Q: What does DFT (LDA) give for Y₆FeAs₂ (space group P-62m, hexagonal)?
A: The average volume per atom is 22.7 Å³/atom.

Q: What does MS1 give for Zn₂Al₂N₂SO (space group Pm, monoclinic)?
A: The average volume per atom is 13.0 Å³/atom.

Q: What does PET-OMat-S+D3(BJ) (machine-learned potential) give for rutile-type zirconia (space group P4₂/mnm, tetragonal)?
A: The average volume per atom is 12.9 Å³/atom.
Experiment gives ZrO2 (P21/c) a volume of 11.70 Å³/atom (diffraction).

Task: estimate the DFT-PBEsol result for Cs2InH5 (space group P4/mmm).
Answer: average volume per atom 21.0 Å³/atom

Q: What does PET-OMat-S (machine-learned potential) give for BaLi₄P₂ (space group R-3m, rhombohedral)?
A: The average volume per atom is 19.3 Å³/atom.

Task: estimate the PET-OMat-S (machine-learned potential) result for MnTiVTe₄ (space group Cm, monoclinic) (remark: not the ground state).
Answer: average volume per atom 24.6 Å³/atom

Task: estimate the DFT-r2SCAN result for La₄SnPbGe₄ (space group P4/m, tetragonal).
Answer: average volume per atom 26.9 Å³/atom

Q: What does DFT-r2SCAN give for Rh₃AgCu₂Al₂ (space group Pmmm, orthorhombic) (uniaxial strain ∥ [010]: -0.8%)?
A: The average volume per atom is 13.3 Å³/atom.

Q: What does r2SCAN+D3(BJ) give for C₈H₈BrNO₂ (space group P2₁, monoclinic)?
A: The average volume per atom is 10.3 Å³/atom.
Experiment gives it a volume of 10.97 Å³/atom (296 K, diffraction).

Q: What does r2SCAN+SOC give for BaPt₃Cu₂ (space group P6/mmm, hexagonal) (uniaxial strain ∥ [0001]: +1.2%)?
A: The average volume per atom is 18.1 Å³/atom.

Task: estimate the DFT-r2SCAN result for cubic perovskite YRh₃B.
Answer: average volume per atom 14.6 Å³/atom
Experiment gives it a volume of 14.44 Å³/atom (diffraction).

Q: What does DFT-r2SCAN give for Pb₃Ge₃Si₂ (space group R3m, rhombohedral)?
A: The average volume per atom is 27.6 Å³/atom.

Task: estimate the r2SCAN+D3(BJ) result for HfZrVS6 (space group Cm) (spins alternating (001) planes).
Answer: average volume per atom 21.1 Å³/atom

Q: What does DFT-r2SCAN give for In4Al2NAs5 (space group P3m1) (at 1.5 GPa)?
A: The average volume per atom is 23.7 Å³/atom.

Task: estimate the rev-vdW-DF2 result for Sb₃AsS₃ (space group R-3m, rhombohedral) (+1.5% (0001) biaxial strain).
Answer: average volume per atom 25.2 Å³/atom

Q: What does r2SCAN+D3(BJ) give for LiO₂I (space group Cmcm, orthorhombic)?
A: The average volume per atom is 15.8 Å³/atom.